PBEsol predicts that monoclinic ordered MnS0.5Te0.5 (Pm, No. 6) (ε_[100] = +0.75%, uniaxial) (remark: doubtful: the gap is so narrow that the bands may be inverted) has an electron effective mass of 2.66 electron masses. PBEsol gives orthorhombic perovskite barium metatitanate (biaxial ε∥ = +1%, (010) plane) an energy relative to the unstrained cell of 2.290 meV/atom and a mean in-plane stress, positive in tension of 3.080 GPa. PET-OMat-S+D3(BJ) (machine-learned potential) predicts that rhombohedral Ag3SbSe3 (R3c, No. 161) has a bulk modulus of 29 GPa. PBEsol gives a 2D form of ordered Sn0.5Ge0.5S2 an electron affinity of 5.54 eV. PBEsol predicts that LaLuAl2O6 (I-42m) (+2.4% biaxial strain in the (100) plane, other dimensions held) has an electron effective mass of 0.75 electron masses. SevenNet-0 (machine-learned potential) predicts that monoclinic ordered Ga0.75Al0.25As (Cm, No. 8) has a formation energy of -0.39 eV per atom. PBE gives orthorhombic Nb3TiO8 (Cmmm, No. 65) (ε_[010] = -4.5%, uniaxial) a lattice constant a of 6.778 Å, a lattice constant b of 6.598 Å, a lattice constant c of 6.132 Å, a density of 5.505 g/cm³, a mean distance to the nearest neighbour of 1.993 Å and a shortest distance from Ti to its first shell of neighbours of 1.916 Å. r²SCAN gives triclinic Si3GeN4SeO (P1, No. 1) (biaxial ε∥ = +1.5%, (100) plane) a lattice constant a of 4.863 Å, a lattice constant b of 5.613 Å, a lattice constant c of 5.637 Å, a density of 3.828 g/cm³, a mean distance to the nearest neighbour of 1.775 Å and a shortest distance from Se to its first shell of neighbours of 2.246 Å. PBEsol gives Pb3Ti2SiO9 (P4/mmm) an electron effective mass of 0.62 electron masses. PET-OMat-S (machine-learned potential) gives M'-lutetium orthotantalate (P2/c, No. 13) (biaxial ε∥ = +2%, (001) plane) (remark: doubtful: this method may have relaxed the cell to another structure than the given one) a volume of 12.9 Å³ per atom. Measurements on unstrained LuTaO4 (P2/c) find a volume of 11.92 Å³/atom (diffraction). SevenNet-l3i5+D3(BJ) (machine-learned potential) predicts that InGa3O6 (Cm) has a volume of 11.7 Å³ per atom. HSE06@PBE predicts that KLaHf2O6 (Amm2) has a calculated smallest direct gap of 5.766 eV. PET-OMAD-S (machine-learned potential) gives trigonal magnesium silicon arsenide (MgSiAs2) (P3m1, No. 156) a bulk modulus of 51 GPa. PBEsol predicts that tetragonal MnCo2Ni (P4/mmm, No. 123) has a density of states within about 0.2 eV of the Fermi level of 1.462 states/eV per atom, a mean Fermi velocity of 2.315 10⁵ m/s, a spin polarisation near the Fermi level of 40.04 % and a largest spin moment on one atom of 2.112 μB. HSE06@PBE gives orthorhombic Ba2BiTaO6 (Pmm2, No. 25) (+3% [001] uniaxial strain, lateral dimensions fixed) a calculated smallest direct gap of 3.359 eV. In the lab, Ba2BiTaO6 (R-3) shows a band gap of 3.2 eV (film, 40 nm, optical absorption). GLLB-SC predicts that BiCl3 (Pm-3m) has a calculated smallest direct gap of 2.295 eV. LDA gives tetragonal NbRhCo2 (P4/mmm, No. 123) a density of states within about 0.2 eV of the Fermi level of 0.838 states/eV per atom and a mean Fermi velocity of 3.217 10⁵ m/s. LDA predicts that cubic BaSrNb2O6 (Fm-3m, No. 225) has a lattice constant a of 8.029 Å, a density of 6.504 g/cm³, a mean distance to the nearest neighbour of 2.173 Å, a shortest distance from Nb to its first shell of neighbours of 2.007 Å and a longest distance from Nb to its first shell of neighbours of 2.007 Å. PBE gives tetragonal strontium magnesium tungstate (biaxial ε∥ = +2%, (001) plane) an energy relative to the unstrained cell of 6.633 meV/atom and a mean in-plane stress, positive in tension of 4.032 GPa. PBEsol+D3 gives tetragonal ZnSnO2 (P4mm, No. 99) a calculated band gap of 1.12 eV. PBE predicts that rhombohedral ordered Hf0.2Zr0.8O2 (R-3m, No. 166) (under an applied pressure of 3 GPa) has a hole mass (harmonic mean over directions) of 0.720 m_e. rev-vdW-DF2 gives trigonal HfSnS3Se (P3m1, No. 156) a lattice constant a of 3.684 Å, a lattice constant c of 11.91 Å, a density of 5.603 g/cm³, a mean distance to the nearest neighbour of 2.591 Å, a shortest distance from S to its first shell of neighbours of 2.547 Å and a longest distance from S to its first shell of neighbours of 2.593 Å. LDA predicts that simple cubic elemental bismuth has a density of states within about 0.2 eV of the Fermi level of 0.552 states/eV per atom, a mean Fermi velocity of 16.90 10⁵ m/s, a shear modulus (Hill average) of 20.24 GPa, a Young's modulus (Hill average) of 54.07 GPa, an elastic constant C11 of 142.7 GPa and an elastic constant C12 of 11.16 GPa. When Bi (R-3m) is measured, the Young's modulus is 31.4 GPa (293 K). When Bi (rhombohedral, R-3m) is measured, the shear modulus is 12.4 GPa. PBE+D3(BJ) predicts that monoclinic TiMo2VTe8 (Pm, No. 6) (biaxial ε∥ = -3.6%, (001) plane) has a lattice constant a of 6.203 Å, a lattice constant b of 3.317 Å, a lattice constant c of 13.54 Å, a density of 7.817 g/cm³, a mean distance to the nearest neighbour of 2.708 Å and a shortest distance from Te to its first shell of neighbours of 2.660 Å.